Relaxed structures from a DFT study of interstitial Mn in GeO2 (P3121)

They can include metastable forms and reference structures, such as a clean host or a free molecule. Learned potentials proposed many of the starting structures, and made any amorphous part.

A periodic cell (Ge24MnO48, charge -1, net moment 4 μB), relaxed in HSE06 with forces of up to 0.18 eV/Å left:
73
Lattice="-4.9875 -8.6387 0 -9.9751 0 0 0 0 -11.3487" pbc="T T T"
Ge -13.544 -6.443 -11.315
Ge -1.19 -1.975 -11.323
Ge -6.162 -1.917 -11.305
O -4.293 -4.863 -10.867
O -1.826 -0.43 -10.858
Mn -11.162 -7 -10.779
O -6.85 -0.406 -10.671
O -8.403 -4.536 -10.352
O -8.933 -7.333 -10.286
O -11.151 -3.044 -9.966
O -14.116 -7.545 -9.916
O -6.124 -2.926 -9.916
Ge -10.058 -4.413 -9.698
Ge -7.873 -8.541 -9.587
Ge -5.213 -4.352 -9.505
Ge -8.039 -0.104 -9.332
O -11.163 -5.806 -9.069
O -3.845 -1.237 -8.993
O -6.283 -5.555 -8.882
O -8.854 -1.536 -8.88
O -6.928 -8.126 -8.176
O -4.176 -3.912 -8.163
O -11.926 -8.217 -8.073
O -9.538 -4.069 -7.991
Ge -11.211 -6.702 -7.567
Ge -6.212 -6.668 -7.574
Ge -3.675 -2.334 -7.643
Ge -8.758 -2.62 -7.506
O -9.594 -6.998 -7.024
O -4.598 -6.967 -6.992
O -7.09 -2.822 -7.04
O -2.065 -2.55 -7.045
O -12.071 -5.956 -6.26
O -4.607 -1.744 -6.294
O -7.084 -6.048 -6.198
O -9.521 -1.848 -6.14
Ge -8.715 -6.317 -5.678
Ge -3.709 -6.253 -5.672
Ge -6.226 -2.034 -5.749
Ge -1.202 -2 -5.645
O -6.906 -0.491 -5.341
O -4.322 -4.715 -5.153
O -1.758 -0.433 -5.154
O -9.333 -4.804 -5.1
O -8.829 -7.438 -4.365
O -13.686 -7.3 -4.293
O -11.327 -3.066 -4.273
O -6.314 -3.003 -4.298
Ge -12.652 -8.629 -3.852
Ge -5.307 -4.316 -3.765
Ge -2.749 -0.006 -3.78
Ge -10.29 -4.35 -3.708
O -6.269 -5.67 -3.283
O -3.743 -1.347 -3.3
O -8.754 -1.207 -3.247
O -11.312 -5.603 -3.101
O -11.41 -8.327 -2.691
O -6.703 -8.261 -2.447
O -4.364 -3.868 -2.373
O -9.212 -3.836 -2.436
Ge -10.89 -6.819 -1.873
Ge -6.093 -6.725 -1.884
Ge -8.659 -2.286 -1.898
Ge -3.695 -2.344 -1.882
O -9.107 -6.761 -1.684
O -4.454 -6.998 -1.407
O -2.084 -2.642 -1.316
O -7.038 -2.53 -1.318
O -4.57 -1.581 -0.569
O -6.87 -6.016 -0.511
O -9.544 -1.677 -0.537
Ge -8.595 -5.925 -0.144
O -10.381 -5.287 -0.025

A periodic cell (Ge24MnO48, charge -2, net moment 5 μB), relaxed in HSE06 with forces of up to 0.14 eV/Å left:
73
Lattice="-4.9875 -8.6387 0 -9.9751 0 0 0 0 -11.3487" pbc="T T T"
O -10.37 -5.277 -11.326
Ge -1.203 -1.977 -11.309
Ge -6.239 -1.893 -11.284
Ge -13.578 -6.33 -11.226
O -4.458 -4.763 -10.872
O -1.843 -0.428 -10.872
Mn -11.173 -7.048 -10.768
O -6.978 -0.397 -10.691
O -8.365 -4.505 -10.375
O -8.918 -7.304 -10.274
O -11.123 -3.02 -9.94
O -14.249 -7.512 -9.849
O -6.193 -2.82 -9.836
Ge -10.028 -4.407 -9.714
Ge -7.859 -8.509 -9.592
Ge -5.31 -4.277 -9.472
Ge -8.119 -0.037 -9.317
O -11.147 -5.74 -9.023
O -3.826 -1.205 -8.979
O -6.339 -5.492 -8.807
O -8.876 -1.494 -8.833
O -6.895 -8.123 -8.183
O -4.207 -3.875 -8.162
O -11.91 -8.174 -8.128
O -9.504 -4.074 -7.997
Ge -11.191 -6.678 -7.569
Ge -6.176 -6.671 -7.572
Ge -3.66 -2.315 -7.644
Ge -8.742 -2.626 -7.509
O -7.073 -2.883 -7.064
O -9.581 -7.017 -7.014
O -4.56 -6.954 -6.99
O -2.058 -2.554 -7.04
O -4.597 -1.743 -6.287
O -7.04 -6.103 -6.169
O -12.048 -5.96 -6.241
O -9.509 -1.885 -6.126
Ge -6.223 -2.066 -5.785
Ge -8.684 -6.335 -5.678
Ge -3.679 -6.264 -5.649
Ge -1.187 -2.033 -5.629
O -7.01 -0.557 -5.483
O -9.258 -4.799 -5.118
O -4.304 -4.732 -5.125
O -1.738 -0.467 -5.133
O -8.793 -7.463 -4.376
O -13.672 -7.346 -4.301
O -11.315 -3.121 -4.283
O -6.303 -3.01 -4.318
Ge -7.628 -0.048 -3.925
Ge -5.31 -4.325 -3.753
Ge -2.711 -0.006 -3.752
Ge -10.271 -4.419 -3.733
O -6.276 -5.665 -3.259
O -3.703 -1.346 -3.268
O -8.751 -1.22 -3.275
O -11.243 -5.729 -3.228
O -11.24 -8.476 -2.94
O -6.638 -8.267 -2.443
O -9.238 -3.84 -2.445
O -4.384 -3.849 -2.363
Ge -10.86 -6.973 -1.928
Ge -8.683 -2.292 -1.921
Ge -6.087 -6.715 -1.843
Ge -3.736 -2.329 -1.843
O -9.03 -6.697 -1.744
O -4.445 -6.932 -1.361
O -2.137 -2.66 -1.265
O -7.073 -2.545 -1.307
O -9.578 -1.669 -0.572
O -6.853 -6.033 -0.46
O -4.638 -1.565 -0.547
Ge -8.603 -5.898 -0.183

A periodic cell (Ge24MnO48, charge -3, net moment 4 μB), relaxed in HSE06 with forces of up to 0.13 eV/Å left:
73
Lattice="-4.9875 -8.6387 0 -9.9751 0 0 0 0 -11.3487" pbc="T T T"
O -10.514 -5.356 -11.262
Ge -1.202 -2.04 -11.34
Ge -6.164 -1.738 -11.341
Ge -4.192 -6.315 -10.953
O -4.755 -4.596 -10.9
O -1.84 -0.489 -10.932
O -6.741 -0.196 -10.868
Mn -11.75 -6.808 -10.823
O -8.488 -4.562 -10.402
O -8.835 -7.323 -10.205
O -11.17 -3.064 -9.952
O -6.303 -2.601 -9.839
O -5.253 -7.003 -9.686
Ge -7.767 -8.531 -9.586
Ge -10.084 -4.441 -9.631
Ge -5.514 -4.086 -9.427
Ge -12.899 -8.394 -9.094
O -3.758 -1.229 -9.014
O -11.145 -5.798 -8.928
O -8.745 -1.306 -8.829
O -6.555 -5.103 -8.508
O -4.215 -3.817 -8.247
O -6.919 -8.141 -8.123
Ge -5.947 -6.669 -7.972
O -9.501 -3.944 -7.997
O -11.519 -8.396 -7.857
Ge -3.614 -2.309 -7.669
Ge -8.665 -2.501 -7.584
Ge -10.975 -6.792 -7.48
O -4.341 -6.94 -7.197
O -9.304 -6.866 -7.077
O -7.023 -2.78 -7.053
O -2.014 -2.612 -7.069
O -4.506 -1.747 -6.268
O -6.688 -6.295 -6.245
O -11.887 -6.084 -6.158
O -9.44 -1.835 -6.151
Ge -13.567 -6.338 -5.751
Ge -6.137 -2.048 -5.765
Ge -8.32 -6.351 -5.738
Ge -11.083 -2.092 -5.684
O -6.832 -0.552 -5.258
O -4.175 -4.795 -5.19
O -8.993 -4.862 -5.076
O -1.702 -0.576 -5.116
O -8.701 -7.47 -4.436
O -13.725 -7.409 -4.376
O -11.175 -3.227 -4.372
O -6.217 -3.093 -4.364
Ge -5.226 -4.426 -3.851
Ge -10.12 -4.493 -3.796
Ge -7.724 -0.084 -3.849
Ge -2.746 -0.111 -3.81
O -6.236 -5.75 -3.389
O -11.237 -5.693 -3.251
O -3.749 -1.441 -3.318
O -8.789 -1.331 -3.264
O -11.549 -8.374 -2.632
O -6.758 -8.318 -2.45
O -4.304 -3.981 -2.442
O -9.183 -3.947 -2.414
Ge -11.119 -6.814 -1.863
Ge -6.223 -6.741 -1.928
Ge -3.694 -2.452 -1.896
Ge -8.634 -2.387 -1.886
O -9.37 -6.927 -1.577
O -2.071 -2.735 -1.346
O -7.005 -2.523 -1.322
O -4.663 -6.96 -1.238
O -7.11 -5.926 -0.713
O -9.56 -1.761 -0.566
O -4.519 -1.686 -0.582
Ge -8.765 -6.021 -0.115

A periodic cell (Ge24MnO48, charge +5, net moment 2 μB), relaxed in HSE06 with forces of up to 0.16 eV/Å left:
73
Lattice="-4.9875 -8.6387 0 -9.9751 0 0 0 0 -11.3487" pbc="T T T"
Ge -11.123 -2.055 -11.307
Ge -5.922 -2.066 -11.344
Ge -13.658 -6.442 -11.171
O -11.817 -6.708 -11.031
O -8.971 -4.767 -10.802
O -6.753 -0.592 -10.697
O -1.748 -0.537 -10.706
O -4.059 -4.901 -10.556
Ge -8.485 -0.712 -10.314
O -9.072 -7.552 -10.182
O -14.113 -7.765 -10.13
O -11.206 -3.303 -10.112
O -6.242 -3.2 -10.097
Mn -10.909 -7.39 -9.793
Ge -10.025 -4.395 -9.462
Ge -5.277 -4.442 -9.37
Ge -2.887 -0.187 -9.448
O -9.048 -1.703 -9.065
O -6.404 -5.699 -8.96
O -3.967 -1.44 -8.992
O -10.759 -5.942 -8.923
O -11.528 -8.156 -8.386
O -7.105 -8.197 -8.05
O -9.289 -4.068 -7.933
O -4.408 -3.976 -7.938
Ge -6.329 -6.723 -7.555
Ge -8.756 -2.464 -7.509
Ge -3.747 -2.427 -7.542
O -7.068 -2.495 -7.132
O -2.077 -2.525 -7.101
O -4.698 -6.945 -7.014
Ge -11.326 -7.406 -6.749
O -9.643 -7.126 -6.602
O -12.224 -6.038 -6.27
O -7.104 -5.996 -6.162
O -9.57 -1.618 -6.24
O -4.57 -1.605 -6.235
Ge -6.196 -1.9 -5.772
Ge -1.261 -1.791 -5.754
Ge -3.922 -6.097 -5.712
Ge -8.707 -6.06 -5.594
O -6.849 -0.145 -5.538
O -1.882 -0.222 -5.274
O -4.454 -4.537 -5.207
O -9.206 -4.481 -5.134
O -13.847 -7.13 -4.287
O -11.334 -2.773 -4.303
O -6.36 -2.738 -4.267
O -8.769 -7.106 -4.039
Ge -12.727 -8.365 -3.903
Ge -5.312 -4.072 -3.756
Ge -10.231 -3.991 -3.79
Ge -7.572 -8.516 -3.742
O -11.028 -5.469 -3.3
O -8.657 -1.031 -3.245
O -3.718 -1.034 -3.159
O -6.283 -5.383 -3.137
O -11.348 -8.156 -2.872
Ge -10.179 -6.889 -2.83
O -6.442 -8.106 -2.51
O -4.221 -3.711 -2.456
O -9.25 -3.618 -2.388
Ge -8.444 -2.17 -1.962
Ge -5.879 -6.569 -1.934
Ge -3.514 -2.236 -1.919
O -1.841 -2.499 -1.466
O -9.305 -6.99 -1.372
O -4.195 -6.736 -1.448
O -6.846 -2.463 -1.419
O -6.736 -6.237 -0.414
O -4.308 -1.684 -0.447
O -9.342 -1.577 -0.388
Ge -8.419 -6.261 -0.09

A periodic cell (Ge24MnO48, charge +7), relaxed in HSE06 with forces of up to 0.28 eV/Å left:
73
Lattice="-4.9875 -8.6387 0 -9.9751 0 0 0 0 -11.3487" pbc="T T T"
Ge -4.575 -6.465 -11.153
O -1.727 -0.384 -10.885
O -6.692 -0.246 -10.849
O -8.588 -4.476 -10.731
O -4.088 -4.932 -10.51
Ge -7.587 -5.802 -10.293
O -11.053 -3.045 -10.171
O -10.716 -6.509 -10.149
O -14.177 -7.714 -9.999
O -6.149 -2.96 -10.012
O -8.432 -7.202 -9.79
Ge -9.478 -3.428 -9.655
Ge -8.008 -0.19 -9.46
Ge -2.627 -0.093 -9.437
Ge -5.089 -4.161 -9.307
O -8.648 -1.784 -9.007
O -3.743 -1.313 -8.954
O -6.37 -5.492 -8.943
O -11.943 -8.329 -8.206
O -6.564 -8.3 -8.103
O -9.247 -4.003 -8.022
O -4.281 -3.812 -7.857
Ge -6.251 -6.735 -7.476
Ge -3.568 -2.256 -7.489
Ge -8.583 -2.592 -7.237
O -4.598 -6.628 -7.066
O -1.914 -2.462 -7.053
O -6.898 -2.691 -6.968
O -9.753 -7.23 -6.796
Ge -11.453 -7.565 -6.743
O -7.234 -6.08 -6.218
O -4.445 -1.518 -6.161
O -12.131 -6.148 -6.052
O -9.431 -1.601 -6.126
Ge -8.874 -6.184 -5.729
Ge -6.032 -1.941 -5.659
Ge -1.142 -1.808 -5.652
Ge -3.846 -6.06 -5.597
O -6.849 -0.27 -5.473
O -9.339 -4.61 -5.228
O -1.782 -0.236 -5.17
O -4.379 -4.525 -5.04
O -13.992 -7.277 -4.328
O -11.287 -2.84 -4.259
O -6.313 -2.75 -4.17
O -8.956 -7.251 -4.1
Ge -12.891 -8.545 -3.947
Ge -10.208 -4.095 -3.773
Ge -2.749 -0.02 -3.771
Ge -5.35 -4.117 -3.648
O -8.794 -1.208 -3.297
O -3.853 -1.233 -3.264
O -11.075 -5.53 -3.207
O -6.42 -5.434 -3.183
Ge -10.348 -7.046 -2.951
O -11.532 -8.28 -2.866
O -9.12 -3.808 -2.458
O -6.949 -8.086 -2.334
O -4.374 -3.815 -2.243
Ge -6.047 -6.661 -2.059
Ge -8.539 -2.269 -1.93
Ge -3.584 -2.315 -1.908
O -4.421 -6.957 -1.469
O -1.91 -2.525 -1.531
O -6.882 -2.423 -1.418
O -9.805 -7.251 -1.145
O -12.173 -6.522 -0.742
O -9.364 -1.697 -0.483
O -4.342 -1.572 -0.488
O -6.381 -6.155 -0.221
Mn -11.046 -7.277 -0.06
Ge -5.949 -1.966 -0.066
Ge -1.109 -1.879 -0.149

A periodic cell (Ge24MnO48, charge +6, net moment 1 μB), relaxed in HSE06 with forces of up to 0.12 eV/Å left:
73
Lattice="-4.9875 -8.6387 0 -9.9751 0 0 0 0 -11.3487" pbc="T T T"
Ge -13.743 -6.579 -11.069
O -11.869 -6.763 -10.949
O -8.832 -4.618 -10.82
O -6.768 -0.667 -10.666
O -1.768 -0.472 -10.749
O -4.022 -5.022 -10.448
Ge -8.495 -0.862 -10.33
O -11.226 -3.256 -10.226
O -9.062 -7.462 -10.149
O -6.195 -3.246 -10.116
O -14.122 -7.934 -10.017
Mn -10.877 -7.424 -9.786
Ge -9.799 -3.962 -9.549
Ge -2.864 -0.142 -9.45
Ge -5.255 -4.462 -9.329
O -8.941 -2.107 -9.175
O -10.784 -5.795 -9.06
O -3.97 -1.385 -9.024
O -6.397 -5.698 -8.914
O -11.451 -8.105 -8.361
O -7.092 -8.192 -8.036
O -9.36 -4.147 -7.875
O -4.406 -3.931 -7.914
Ge -3.74 -2.377 -7.576
Ge -6.318 -6.723 -7.512
Ge -8.731 -2.581 -7.383
O -2.058 -2.443 -7.171
O -7.043 -2.511 -7.09
O -4.694 -6.977 -6.974
Ge -11.306 -7.434 -6.652
O -9.639 -7.032 -6.658
O -12.224 -6.056 -6.263
O -9.573 -1.564 -6.294
O -4.557 -1.56 -6.256
O -7.093 -5.971 -6.135
Ge -1.273 -1.739 -5.793
Ge -3.911 -6.118 -5.684
Ge -6.147 -1.922 -5.728
Ge -8.703 -6.024 -5.585
O -6.812 -0.16 -5.492
O -1.871 -0.175 -5.285
O -4.461 -4.559 -5.201
O -9.179 -4.421 -5.154
O -11.359 -2.75 -4.367
O -13.83 -7.13 -4.239
O -6.347 -2.774 -4.245
O -8.786 -7.078 -4.036
Ge -7.595 -8.505 -3.76
Ge -12.717 -8.361 -3.838
Ge -10.273 -3.977 -3.841
Ge -5.319 -4.13 -3.744
O -11.058 -5.482 -3.418
O -8.635 -1.066 -3.257
O -3.779 -1.019 -3.238
O -6.277 -5.444 -3.117
O -11.337 -8.143 -2.816
Ge -10.192 -6.845 -2.824
O -6.504 -8.143 -2.478
O -4.234 -3.732 -2.453
O -9.326 -3.636 -2.406
Ge -8.457 -2.224 -1.989
Ge -3.574 -2.215 -1.994
Ge -5.89 -6.623 -1.906
O -1.886 -2.43 -1.575
O -4.228 -6.858 -1.36
O -6.883 -2.546 -1.4
O -9.383 -6.847 -1.323
O -4.336 -1.659 -0.507
O -6.728 -6.25 -0.385
O -9.379 -1.599 -0.426
Ge -8.411 -6.165 -0.086
Ge -1.229 -1.984 -0.068
Ge -5.917 -2.11 -0.015

A periodic cell (Ge24MnO48, charge +7, net moment 4 μB), relaxed in HSE06 with forces of up to 0.22 eV/Å left:
73
Lattice="-4.9875 -8.6387 0 -9.9751 0 0 0 0 -11.3487" pbc="T T T"
Ge -5.927 -1.777 -11.295
Ge -13.544 -6.311 -11.226
Mn -10.336 -7.023 -10.901
O -9.271 -5.284 -10.756
O -4.201 -4.77 -10.744
O -1.593 -0.565 -10.745
O -6.402 -0.131 -10.657
Ge -7.674 -6.05 -10.494
O -11.3 -3.255 -10.147
O -6.311 -2.988 -10.102
O -13.823 -7.473 -9.967
O -8.584 -7.515 -10.048
Ge -10.337 -4.489 -9.481
Ge -5.269 -4.243 -9.494
Ge -2.689 -0.327 -9.434
Ge -7.794 -0.074 -9.385
O -11.169 -6.102 -9.341
O -6.56 -5.611 -9.102
O -8.723 -1.504 -9.119
O -3.884 -1.462 -8.97
O -6.829 -8.294 -8.069
O -9.386 -4.064 -8.12
O -11.759 -8.512 -8.014
O -4.526 -3.958 -7.972
Ge -8.805 -2.463 -7.645
Ge -6.345 -6.738 -7.546
Ge -3.831 -2.42 -7.495
O -4.675 -6.677 -7.166
O -7.213 -2.765 -7.011
O -2.181 -2.587 -7.011
Ge -11.376 -7.574 -6.653
O -9.688 -7.21 -6.659
O -9.646 -1.625 -6.368
O -7.182 -6.034 -6.198
O -4.721 -1.646 -6.217
O -12.159 -6.139 -6.103
Ge -6.35 -1.97 -5.762
Ge -1.291 -1.777 -5.763
Ge -3.891 -6.093 -5.724
Ge -8.785 -6.197 -5.591
O -6.916 -0.243 -5.4
O -9.309 -4.599 -5.209
O -1.912 -0.218 -5.217
O -4.331 -4.508 -5.142
O -14.053 -7.214 -4.382
O -11.306 -2.759 -4.283
O -6.455 -2.824 -4.236
O -8.873 -7.139 -3.95
Ge -12.883 -8.378 -3.905
Ge -5.428 -4.159 -3.854
Ge -10.288 -4.063 -3.889
Ge -7.627 -8.526 -3.691
O -8.763 -1.098 -3.285
O -6.275 -5.468 -3.152
O -3.762 -1.103 -3.163
O -10.96 -5.371 -2.987
O -11.579 -8.056 -2.823
Ge -10.283 -6.94 -2.686
O -8.889 -3.696 -2.661
O -4.216 -3.735 -2.468
O -6.62 -8.103 -2.355
Ge -5.899 -6.602 -1.873
Ge -8.373 -2.061 -1.912
Ge -3.452 -2.143 -1.827
O -1.815 -2.553 -1.505
O -4.23 -6.816 -1.411
O -6.718 -2.164 -1.45
O -9.583 -7.32 -1.135
O -6.684 -5.855 -0.489
O -9.293 -1.943 -0.469
O -4.246 -1.722 -0.357
O -11.762 -6.085 -0.095
Ge -10.972 -2.065 -0.033

A periodic cell (Ge24MnO48, charge +6, net moment 3 μB), relaxed in HSE06 with forces of up to 0.18 eV/Å left:
73
Lattice="-4.9875 -8.6387 0 -9.9751 0 0 0 0 -11.3487" pbc="T T T"
Ge -11.137 -2.054 -11.333
Ge -13.63 -6.437 -11.149
O -11.817 -6.695 -11.029
O -8.97 -4.735 -10.797
O -1.759 -0.517 -10.758
O -6.778 -0.597 -10.735
O -4.02 -4.916 -10.412
Ge -8.499 -0.716 -10.329
O -14.134 -7.77 -10.15
O -9.075 -7.529 -10.186
O -11.223 -3.275 -10.102
O -6.261 -3.155 -10.08
Mn -10.893 -7.35 -9.777
Ge -5.407 -4.491 -9.461
Ge -10.027 -4.357 -9.461
Ge -2.886 -0.158 -9.506
O -9.043 -1.687 -9.056
O -3.921 -1.459 -9.013
O -10.762 -5.909 -8.916
O -6.488 -5.669 -8.869
O -11.5 -8.15 -8.397
O -7.142 -8.217 -8.063
O -4.32 -3.963 -7.983
O -9.29 -4.057 -7.928
Ge -6.358 -6.774 -7.506
Ge -8.723 -2.464 -7.521
Ge -3.656 -2.266 -7.496
O -7.021 -2.527 -7.16
O -2.021 -2.509 -7.063
O -4.706 -6.964 -7.037
Ge -11.329 -7.415 -6.741
O -9.649 -7.134 -6.582
O -12.245 -6.05 -6.296
O -9.496 -1.623 -6.217
O -4.581 -1.604 -6.212
O -7.109 -6.033 -6.122
Ge -6.228 -1.896 -5.764
Ge -3.928 -6.14 -5.713
Ge -1.176 -1.784 -5.701
Ge -8.721 -6.067 -5.566
O -6.867 -0.159 -5.547
O -4.523 -4.567 -5.303
O -1.836 -0.225 -5.252
O -9.205 -4.482 -5.121
O -13.85 -7.139 -4.27
O -11.317 -2.781 -4.279
O -6.369 -2.746 -4.276
O -8.755 -7.111 -4.019
Ge -12.742 -8.383 -3.882
Ge -5.313 -4.088 -3.807
Ge -10.243 -4.032 -3.773
Ge -7.537 -8.498 -3.719
O -11.046 -5.52 -3.331
O -6.277 -5.386 -3.158
O -8.671 -1.056 -3.24
O -3.705 -0.998 -3.144
O -11.345 -8.201 -2.874
Ge -10.184 -6.923 -2.831
O -4.175 -3.72 -2.554
O -6.412 -8.087 -2.479
O -9.278 -3.661 -2.362
Ge -8.47 -2.207 -1.961
Ge -3.514 -2.249 -1.954
Ge -5.874 -6.533 -1.922
O -1.851 -2.526 -1.48
O -9.322 -6.991 -1.363
O -4.187 -6.619 -1.426
O -6.873 -2.53 -1.426
O -4.322 -1.746 -0.465
O -6.739 -6.173 -0.403
O -9.358 -1.59 -0.394
Ge -8.434 -6.218 -0.117
Ge -5.953 -2.05 -0.037

A periodic cell (Ge24MnO48, charge -2, net moment 3 μB), relaxed in HSE06 with forces of up to 0.17 eV/Å left:
73
Lattice="-4.9875 -8.6387 0 -9.9751 0 0 0 0 -11.3487" pbc="T T T"
O -10.42 -5.285 -11.314
Ge -6.164 -1.91 -11.318
Ge -3.752 -6.49 -11.23
O -4.404 -4.85 -10.869
O -1.892 -0.453 -10.922
Mn -11.389 -6.913 -10.757
O -6.818 -0.39 -10.785
O -8.402 -4.544 -10.371
O -8.93 -7.331 -10.227
O -11.126 -3.006 -9.967
O -4.488 -7.578 -9.936
O -6.148 -2.885 -9.892
Ge -10.035 -4.383 -9.677
Ge -7.858 -8.545 -9.594
Ge -5.268 -4.318 -9.482
Ge -12.97 -8.446 -9.402
O -11.127 -5.754 -9.01
O -3.817 -1.244 -8.98
O -8.732 -1.338 -8.932
O -6.338 -5.492 -8.8
O -6.903 -8.146 -8.181
O -4.169 -3.911 -8.172
O -9.477 -3.918 -8.024
O -11.918 -8.216 -7.928
Ge -6.171 -6.694 -7.584
Ge -8.687 -2.444 -7.608
Ge -3.645 -2.345 -7.642
Ge -11.167 -6.702 -7.537
O -7.059 -2.78 -7.051
O -2.032 -2.578 -7.059
O -9.527 -6.955 -7.027
O -4.54 -6.96 -7.028
O -4.558 -1.765 -6.273
O -7.008 -6.128 -6.152
O -12.021 -5.935 -6.218
O -9.483 -1.761 -6.193
Ge -6.191 -2.032 -5.751
Ge -8.654 -6.337 -5.657
Ge -3.666 -6.275 -5.681
Ge -11.116 -2.011 -5.681
O -6.838 -0.492 -5.297
O -4.324 -4.756 -5.162
O -1.754 -0.471 -5.163
O -9.271 -4.83 -5.069
O -8.825 -7.479 -4.365
O -13.683 -7.338 -4.312
O -11.262 -3.083 -4.314
O -6.295 -3.027 -4.316
Ge -5.311 -4.356 -3.779
Ge -2.757 -0.064 -3.795
Ge -7.65 -0.01 -3.834
Ge -10.274 -4.39 -3.706
O -6.316 -5.678 -3.295
O -3.736 -1.411 -3.312
O -8.73 -1.251 -3.261
O -11.326 -5.614 -3.101
O -11.429 -8.331 -2.654
O -6.725 -8.289 -2.463
O -9.213 -3.869 -2.424
O -4.337 -3.932 -2.405
Ge -6.152 -6.74 -1.895
Ge -3.679 -2.411 -1.89
Ge -8.637 -2.323 -1.901
Ge -10.987 -6.809 -1.799
O -9.197 -6.794 -1.639
O -4.507 -6.97 -1.432
O -2.057 -2.687 -1.341
O -7.024 -2.601 -1.323
O -9.547 -1.671 -0.579
O -4.543 -1.675 -0.574
O -6.937 -6.059 -0.522
Ge -8.661 -5.968 -0.112
Ge -1.183 -1.975 0

A periodic cell (Ge24MnO48, charge +7), relaxed in HSE06 with forces of up to 0.18 eV/Å left:
73
Lattice="-4.9875 -8.6387 0 -9.9751 0 0 0 0 -11.3487" pbc="T T T"
Ge -8.229 -6.162 -11.318
Ge -6.057 -1.849 -11.33
Ge -5.308 -7.512 -11.174
O -8.717 -4.505 -10.986
O -6.863 -0.411 -10.806
O -1.528 -0.338 -10.824
O -3.735 -4.352 -10.458
Mn -12.133 -4.677 -10.319
O -11.033 -3.241 -10.256
O -6.268 -3.078 -10.062
O -8.728 -7.25 -10.045
O -14.172 -7.666 -9.849
Ge -9.14 -3.467 -9.68
Ge -7.838 -8.595 -9.457
Ge -8.009 -0.302 -9.517
Ge -5.272 -4.207 -9.258
O -8.859 -1.826 -9.221
O -3.732 -1.383 -9.087
O -6.074 -5.697 -8.964
O -11.845 -5.405 -9.021
O -12.101 -8.549 -8.077
O -6.79 -8.237 -8.132
O -9.261 -4.24 -8.13
O -4.391 -3.807 -7.853
Ge -6.23 -6.712 -7.531
Ge -3.709 -2.234 -7.546
O -2.081 -2.547 -7.087
Ge -11.514 -7.674 -6.754
O -9.827 -7.261 -6.826
O -7.12 -2.916 -6.832
O -4.753 -6.991 -6.679
Ge -8.806 -3.282 -6.744
O -7.31 -5.948 -6.382
O -4.687 -1.467 -6.319
O -9.557 -1.839 -6.17
O -12.179 -6.243 -6.042
Ge -8.87 -6.283 -5.781
Ge -1.277 -1.796 -5.762
Ge -6.195 -2.004 -5.686
Ge -3.853 -6.06 -5.554
O -9.345 -4.544 -5.436
O -6.861 -0.273 -5.357
O -1.998 -0.249 -5.388
O -4.275 -4.473 -5.085
O -11.39 -2.778 -4.302
O -8.835 -7.141 -4.149
O -6.296 -2.788 -4.149
O -13.816 -7.154 -3.996
Ge -10.267 -3.991 -3.866
Ge -7.702 -8.6 -3.843
Ge -12.552 -8.45 -3.722
Ge -5.267 -4.117 -3.669
O -10.977 -5.502 -3.41
O -6.066 -5.626 -3.289
O -8.596 -1.068 -3.221
O -3.853 -1.072 -3.203
O -6.443 -8.291 -2.705
O -11.237 -8.086 -2.676
Ge -5.244 -7.036 -2.735
Ge -10.07 -6.803 -2.724
O -9.054 -3.728 -2.677
O -4.279 -3.765 -2.307
Ge -8.417 -2.279 -1.974
Ge -3.706 -2.201 -1.879
O -2.037 -2.553 -1.454
O -8.995 -6.749 -1.419
O -6.82 -2.522 -1.4
O -4.355 -7.395 -1.287
O -9.393 -1.751 -0.582
O -4.402 -1.565 -0.417
O -6.489 -6.282 -0.194
Ge -11.058 -1.911 -0.219
O -11.695 -5.545 -0.135

A periodic cell (Ge24MnO48, charge +7), relaxed in DD-RSH-CAM with forces of up to 0.28 eV/Å left:
73
Lattice="-4.9875 -8.6387 0 -9.9751 0 0 0 0 -11.3487" pbc="T T T"
Ge -5.81 -1.877 -11.201
Mn -10.631 -7.269 -11.01
O -8.427 -4.835 -10.669
O -11.014 -3.776 -10.627
O -1.361 -1.046 -10.647
Ge -7.407 -6.182 -10.5
O -3.993 -4.993 -10.545
O -6.375 -0.256 -10.541
O -13.944 -7.768 -10.246
O -8.234 -7.659 -10.214
O -6.094 -3.123 -10.088
O -10.402 -6.296 -9.765
Ge -9.818 -4.533 -9.723
Ge -2.497 -0.436 -9.499
Ge -5.137 -4.399 -9.424
Ge -7.859 -0.086 -9.38
O -6.374 -5.737 -9.05
O -8.505 -1.609 -9.035
O -3.764 -1.438 -8.917
O -6.68 -8.372 -8.124
O -11.967 -7.994 -8.128
O -9.544 -3.996 -8.133
O -4.535 -3.916 -7.913
Ge -8.898 -2.482 -7.583
Ge -6.383 -6.812 -7.523
Ge -3.918 -2.365 -7.458
O -4.762 -6.644 -7.052
O -2.379 -2.614 -6.787
O -7.433 -2.77 -6.712
Ge -11.53 -7.361 -6.638
O -9.876 -7.025 -6.473
O -9.827 -1.566 -6.478
O -7.336 -6.099 -6.28
O -4.932 -1.599 -6.257
O -12.323 -6.003 -5.977
Ge -4.051 -5.899 -5.694
Ge -6.503 -1.825 -5.681
Ge -1.379 -1.748 -5.724
Ge -8.84 -6.089 -5.49
O -7.061 -0.093 -5.482
O -4.673 -4.389 -5.153
O -2.034 -0.223 -5.194
O -9.205 -4.523 -4.882
O -4.166 -6.999 -4.332
O -11.229 -2.656 -4.239
Ge -12.922 -8.103 -3.951
O -6.597 -2.662 -4.007
O -8.889 -7.075 -3.885
Ge -7.716 -8.517 -3.678
Ge -5.434 -4.086 -3.658
Ge -10.281 -3.91 -3.671
O -8.601 -0.929 -3.401
O -6.407 -5.371 -3.088
O -3.864 -1.005 -3.097
O -11.507 -7.933 -3.014
O -10.874 -5.256 -2.823
Ge -10.266 -6.837 -2.672
Ge -7.714 -2.119 -2.614
O -6.643 -8.055 -2.445
O -4.471 -3.617 -2.357
O -9.111 -3.247 -2.284
Ge -5.866 -6.606 -2
Ge -3.632 -2.206 -1.888
O -4.18 -6.763 -1.652
O -2.004 -2.651 -1.662
O -6.707 -2.068 -1.301
O -9.423 -2.328 -1.21
O -9.685 -7.211 -1.047
O -11.939 -6.589 -0.352
O -6.229 -6.204 -0.35
O -4.21 -1.621 -0.361
Ge -11.023 -2.403 -0.291
Ge -13.704 -6.476 -0.014
